First-principles data

DFT (r2SCAN) run on Cu3WAsSe3 [R3m] finished: density ρ = 6.49 g/cm³, formation energy with respect to competing phases = 2 meV per atom, E_coh per atom = 4.06 eV/atom
MS2 run on Y3Pt4 [R-3] finished: magnetic moment = 0.0 μB per atom
hybrid DFT (HSE06) run on SnIrBr5 [C2/m] finished: calculated lowest direct bandgap = 2.57 eV
DFT (r2SCAN) run on ZrSn3O8 [P-421m] finished: heat of formation = -2.3 eV/atom
DFT (r2SCAN) run on Ra3GaN3 [Pnma] finished: shear modulus = 14 GPa, modulus of elasticity in tension = 36 GPa
DFT (r2SCAN) run on CsTa3Si6N12 [P-62m] (remark: the magnetic order is undecided) finished: magnetic moment = 0.0 μB per atom
DFT (PBEsol) run on Ba3YIn2O4 [P21/m] finished: heat of formation = -2.3 eV/atom
OFR2 run on MgMo9Zn7Al18Ge [P1] finished: heat of formation = -0.3 eV/atom
hybrid DFT (HSE06) run on pyrochlore Gd2Mn2O7 finished: calculated E_gap = 2.5 eV
DFT (r2SCAN) run on Rh3SbTe2 [Cmcm], (100) facet finished: H adsorption energy (r2SCAN) = -0.25 eV
DFT (r2SCAN) run on Ru3Nb5O16 [P-421m] finished: volume = 11 Å^3/atom
r²SCAN+U run on CuMg6Ni11O18 [P-1], (010) facet (remark: may be polar) finished: surface energy γ = 1.6 J/m^2
hybrid DFT (HSE06) run on Os3Ge3As4 [Im-3m] finished: calculated E_gap = 0.0 eV
hybrid DFT (HSE06) run on Mg2ZnTe3 [Imm2] finished: calculated lowest direct bandgap = 2.86 eV
vdW-DF-cx run on orthorhombic BiSbSe3 finished: density ρ = 6.97 g/cm³, formation energy with respect to competing phases = 4 meV per atom
DFT (r2SCAN) run on Bi2Si2O7 [C2/m] finished: heat of formation = -2.2 eV/atom
DFT (r2SCAN) run on AcNi2Sb2 [P4/nmm], (100) facet, treated as non-magnetic finished: surface energy γ = 0.8 J/m^2
DFT (r2SCAN) run on chalcopyrite BeSnAs2, (116) facet finished: surface energy γ = 0.9 J/m^2
DFT (r2SCAN) run on Ta6Co16Si7 G phase (remark: the magnetic order is undecided) finished: magnetic moment = 0.0 μB per atom
r²SCAN+rVV10 run on NH4RbCd2F6 [Pmn21] finished: heat of formation = -1.9 eV/atom
DFT (r2SCAN) run on Ti19N20 [Pmmm] finished: shear modulus = 185 GPa, modulus of elasticity in tension = 455 GPa
r²SCAN+rVV10 run on CdIn31P31Te [R3m] finished: volume = 26 Å^3/atom
the free ion's multiplets run on GdSiS3 [P21/c] finished: free-ion μ_eff of the f ion at 300 K = 7.9 Bohr magnetons
r²SCAN+rVV10 run on magnesium peroxide [Pnnm] finished: magnetic moment = 0.0 μB per atom
r²SCAN+rVV10 run on NaLiMgSnSe4 [P21], (001) facet finished: surface energy γ = 0.4 J/m^2
r²SCAN+rVV10 run on BaGa2Se4 [I422] finished: weighted surface energy γ̄ (Wulff shape) = 0.46 J/m^2, surface area fraction of the dominant form on the equilibrium crystal shape = 46 %, flatness of the Wulff polyhedron = 1, elongation of the Wulff polyhedron = 1.78, sphericity (Wulff construction) = 0.89, 5 nm particle formation energy = -1.156 eV/atom
DFT (r2SCAN) run on Ba4Mn2O7 [Cmce] finished: density ρ = 6.08 g/cm³, formation energy with respect to competing phases = -33 meV per atom, E_coh per atom = 5.33 eV/atom
DFT (r2SCAN) run on CsTa3S6 [P63/mcm] finished: density ρ = 5.51 g/cm³, formation energy with respect to competing phases = -63 meV per atom, E_coh per atom = 5.62 eV/atom, density of states at the Fermi energy = 0.42 per eV per atom
DFT (r2SCAN) run on LaAc2GaN3 [R-3m] finished: specific surface energy of the easiest face in its most favourable termination = 0.46 J/m^2, work function Φ for the most stable facet and termination = 1.56 eV
DFT (r2SCAN) run on PtIn [C2/m], (31-1) surface finished: surface energy γ = 1.1 J/m^2
DFT (r2SCAN) run on Hf3Pt2CuInSn2 [Imm2], (001) facet (remark: may be polar) finished: surface energy γ = 1.9 J/m^2
DFT (r2SCAN) run on MgPt [R-3m] finished: heat of formation = -0.6 eV/atom [experiment: MgPt (P213): formation enthalpy -157 kJ/mol (give or take 0.022, at 298 K, by solution calorimetry)]